formula	space group	theory	refractive index	birefringence Δn	experimental value
YAc2ScO6	R3	r²SCAN, of the electrons alone, at long wavelengths	2.080	0.054	-
Rb2NiF6	Fm-3m	r²SCAN, of the electrons alone, at long wavelengths	1.498	0.000	-
NaAgS	P4/nmm	r²SCAN, of the electrons alone, at long wavelengths	2.430	0.179	-
WOBr3	P42/mnm	r²SCAN, of the electrons alone, at long wavelengths	2.386	0.562	-
Ca2TiO4 (calcium titanium oxide)	Pnma	r²SCAN, of the electrons alone, at long wavelengths	1.806	0.078	-
LiSCN	Pmn21	r²SCAN, of the electrons alone, at long wavelengths	1.799	0.334	-
Na2Sn2O3 (sodium tin oxide)	P1	r²SCAN, of the electrons alone, at long wavelengths	2.199	0.305	-
K4P3H7	R3	r²SCAN, of the electrons alone, at long wavelengths	1.677	0.100	-
Ho3TaO7	C2221	r²SCAN, of the electrons alone, at long wavelengths	2.052	0.045	-
cubic perovskite NaSbO3	-	r²SCAN, of the electrons alone, at long wavelengths	1.921	0.000	NaSbO3 (R-3): refractive index 1.75 (powder, commercial grade, about 95% pure), size of the birefringence 0.21 (at 589 nm, optically negative, rotary compensator)
NaClO3	P213	r²SCAN, of the electrons alone, at long wavelengths	1.525	0.000	refractive index 1.513 (at 656.3 nm, 298 K)
cubic ZrO2	Fm-3m	r²SCAN, of the electrons alone, at long wavelengths	2.306	0.000	refractive index 2.1503 (cubic, at 643.847 nm, 298 K, yttria-stabilised cubic zirconia); ZrO2 (baddeleyite, P21/c): size of the birefringence 0.07 (greatest minus least index)